{"formula": "Hf4CuGa", "sg": "I422", "case": "on the lattice of Ta4CuGa", "xc": "HSE06 hybrid DFT", "calculated band gap [eV]": 0.00}
{"formula": "LiS2", "sg": "P21/c, monoclinic", "xc": "r²SCANh", "calculated band gap [eV]": 1.28}
{"formula": "SrAg2PbCl6", "sg": "R-3", "case": "at 3 GPa", "xc": "r2SCAN meta-GGA", "calculated band gap [eV]": 3.60}
{"formula": "Ta2W2Mo", "sg": "I4mm, tetragonal", "case": "under uniaxial strain of +3% in the [100] direction, other dimensions fixed", "xc": "HSE06 hybrid DFT", "calculated band gap [eV]": 0.00}
{"formula": "NaGaO2", "sg": "I-42d", "case": "-3% biaxial strain in the (100) plane", "xc": "HSE06 hybrid DFT", "calculated band gap [eV]": 4.59}
{"formula": "ScAgIn", "sg": "Pm, monoclinic", "xc": "DFT (PBEsol)", "remark": "doubtful: it relaxed to a cell whose proportions differ from the given one's by over 8%", "calculated band gap [eV]": 0.00}
{"formula": "K2AgAuH6", "sg": "I4/mmm, tetragonal", "xc": "MN15-L", "calculated band gap [eV]": 2.13}
{"formula": "V4Rh", "sg": "I4/m", "case": "on the lattice of Ta4Rh", "xc": "HSE06 hybrid DFT", "calculated band gap [eV]": 0.00}
{"formula": "AlTe", "sg": "C2/m", "xc": "DFT-LDA", "calculated band gap [eV]": 0.00}
{"formula": "PdSe2Br6", "sg": "P-1, triclinic", "case": "under 4 GPa pressure", "xc": "DD-r²SCANH", "calculated band gap [eV]": 1.76}
{"formula": "BN", "sg": "F-43m", "case": "-0.5% uniaxial strain along [111]", "xc": "DFT (PBEsol)", "calculated band gap [eV]": 4.26, "expt.": "unstrained BN (cubic, F-43m): band gap 6.4 eV"}
{"formula": "ordered GaTe0.75Se0.25", "sg": "Pm, monoclinic", "xc": "RS-DDH", "calculated band gap [eV]": 1.10}
{"formula": "GaCuO2", "sg": "C2/m", "xc": "PBEsol0", "calculated band gap [eV]": 3.16, "expt.": "GaCuO2 (phase not stated): optical gap 3.6 eV (direct absorption edge, at F and L points)"}
{"formula": "SrAg5", "sg": "F-43m", "case": "on the lattice of CaAg5", "xc": "MS2", "calculated band gap [eV]": 0.00}
{"formula": "Al2B3As3Sb2", "sg": "Imm2, orthorhombic", "case": "under 8 GPa pressure", "xc": "HSE06 hybrid DFT", "calculated band gap [eV]": 0.00}
{"formula": "CoTeI", "sg": "Pmmn, orthorhombic", "case": "uniaxial [100] strain of +1.6%", "xc": "HSE06 hybrid DFT", "calculated band gap [eV]": 0.00}
{"formula": "SnC5Si2", "sg": "I-4", "xc": "TASK", "calculated band gap [eV]": 1.40}
{"formula": "alpha-platinum dioxide", "sg": "P-3m1, trigonal", "xc": "HSE06+D3(BJ)", "calculated band gap [eV]": 2.92, "expt.": "PtO2 (P-3m1): band gap 1.3 eV (film, optical)"}
{"formula": "BaYCuSe3", "sg": "Cmcm, orthorhombic", "xc": "DFT-LDA", "calculated band gap [eV]": 0.88}
{"formula": "pyrochlore lutetium stannate", "xc": "r²SCAN+rVV10", "calculated band gap [eV]": 3.47}
{"formula": "TiTaO4", "sg": "I41md, tetragonal", "xc": "PBEsol+DMFT", "calculated band gap [eV]": 0.66}
{"formula": "V2CSi", "sg": "Pmn21, orthorhombic", "case": "in the unit cell of Mo2CSi", "xc": "HSE06 hybrid DFT", "calculated band gap [eV]": 0.00}
{"formula": "MgRh3B", "sg": "Amm2, orthorhombic", "xc": "HSE06 hybrid DFT", "calculated band gap [eV]": 0.00}
{"formula": "Ge4SnSi2C", "sg": "Pm", "xc": "HSE06 hybrid DFT", "calculated band gap [eV]": 0.00}
{"formula": "ordered Sc0.25In0.25Ga0.5N", "sg": "P3m1, trigonal", "case": "under 4.5 GPa pressure", "xc": "HSE06 hybrid DFT", "calculated band gap [eV]": 2.32}
{"formula": "ordered CdSe0.5S0.25Te0.25", "sg": "Pm, monoclinic", "xc": "HSE06 hybrid DFT", "calculated band gap [eV]": 1.15}
{"formula": "Ga6P2AsSb3", "sg": "P3m1, trigonal", "case": "under uniaxial strain of +3.6% in the [0001] direction, other dimensions fixed", "xc": "HSE06 hybrid DFT", "calculated band gap [eV]": 0.00}
{"formula": "LaC", "sg": "I4/mmm", "xc": "optPBE-vdW", "calculated band gap [eV]": 0.00}
{"formula": "cubic boron arsenide", "xc": "PBEsol0", "calculated band gap [eV]": 2.42, "expt.": "band gap 1.82 eV (zincblende)"}
{"formula": "NiAu3", "sg": "P4/mmm, tetragonal", "xc": "vdW-DF-C09", "calculated band gap [eV]": 0.00}
{"formula": "BaAl2Se4", "sg": "I422, tetragonal", "xc": "TASK", "calculated band gap [eV]": 4.84}
{"formula": "pyrite-type platinum pernitride", "xc": "GW (G0W0@r²SCAN)", "calculated band gap [eV]": 2.19}